C3H10Cd2N2Se2 (Cmc21): theory against experiment

Volume
- calculated, r2SCAN+rVV10: 12.52 Å³/atom
- experiment: 12.65 Å³/atom (diffraction)